Sr2Ni2Ga3 [C2/m]
functional: r²SCAN
calculated band gap: 0.00 eV

AgAu<sub>5</sub>Zn<sub>2</sub> [Immm]
functional: HSE
calculated band gap: 0.00 eV

TiRhCuSn [F-43m]
functional: HSE
calculated band gap: 0.28 eV

LiCuNp2O2Se2 [P-4m2]
functional: HSE
calculated band gap: 2.32 eV

SrAu<sub>2</sub>SiSe<sub>4</sub> [I222]
functional: HSE
calculated band gap: 1.34 eV

GeI<sub>2</sub> [P6<sub>3</sub>mc]
functional: HSE
calculated band gap: 2.59 eV
experiment: GeI2 (P-3m1): band gap = 2.59 eV (optical measurement)

HgC2NH8Br3 [P21/m]
functional: r2SCAN+rVV10
calculated band gap: 3.02 eV

CsRbMoO<sub>4</sub> [P2<sub>1</sub>/m]
functional: r²SCAN
calculated band gap: 5.03 eV

C12H11N3O7 [P-1]
functional: r2SCAN+rVV10
calculated band gap: 2.14 eV

SrSc<sub>2</sub>Se<sub>4</sub> [Pnma]
functional: r2SCAN+rVV10
calculated band gap: 1.29 eV

Na<sub>5</sub>AuO<sub>4</sub> [C2/m]
functional: HSE
calculated band gap: 3.34 eV

Rb<sub>5</sub>AsS<sub>4</sub>F<sub>2</sub> [Amm2]
functional: HSE
calculated band gap: 3.21 eV

ScNiAs [F-43m]
functional: r²SCAN
calculated band gap: 0.58 eV

RaSc2(SeO3)4 [P-1]
functional: r²SCAN
calculated band gap: 4.51 eV

Si<sub>6</sub>O<sub>7</sub>Cl<sub>10</sub> [P2<sub>1</sub>/m]
functional: HSE
calculated band gap: 7.07 eV

Hf3Pt3As4 [I-43d]
functional: HSE
calculated band gap: 1.64 eV

K2LiCu2Cl6 [C2/m]
functional: HSE
calculated band gap: 0.00 eV

Tl3CoBr5 [I4/mcm]
functional: HSE
calculated band gap: 3.16 eV

Fr<sub>3</sub>H<sub>2</sub>Cl [P-3m1]
functional: HSE
calculated band gap: 3.30 eV

Li<sub>3</sub>UO<sub>4</sub> [I4/mmm]
functional: HSE
calculated band gap: 3.66 eV

BaZnO<sub>2</sub> [P3<sub>1</sub>21]
functional: GW (G0W0 from r2SCAN)
calculated band gap: 4.38 eV

RbAgSe [P-6m2]
functional: r2SCAN+rVV10
calculated band gap: 0.44 eV

TlIn<sub>4</sub>S<sub>5</sub>Br [P2<sub>1</sub>/m]
functional: r²SCAN
calculated band gap: 1.68 eV

Cs<sub>2</sub>Sn<sub>2</sub>SeS<sub>2</sub> [C2/m]
functional: HSE
calculated band gap: 0.94 eV